{"formula": "trirutile VTa2O6", "case": "Al_V defect, site fraction 1/4", "xc": "hybrid DFT (HSE06)", "remark": "not the ground state", "calculated maximum bandgap in the neighbourhood of the Fermi energy [eV]": 0.905, "calculated energy gap between occupied and unoccupied states [eV]": 0.000, "total spin magnetic moment of the cell [μ_B]": 10, "largest local spin magnetic moment μ_spin [μ_B]": 2.551}
{"formula": "monoclinic double perovskite MoCaSr2O6", "case": "Lu_Sr defect, site fraction 1/8", "experiment": "undoped MoCaSr2O6 (P21/c): optical gap 2.7 eV (at room temperature, from the onset of optical absorption)", "xc": "hybrid DFT (HSE06)", "calculated maximum bandgap in the neighbourhood of the Fermi energy [eV]": 2.831, "calculated energy gap between occupied and unoccupied states [eV]": 0.201, "total spin magnetic moment of the cell [μ_B]": 1, "largest local spin magnetic moment μ_spin [μ_B]": 0.539}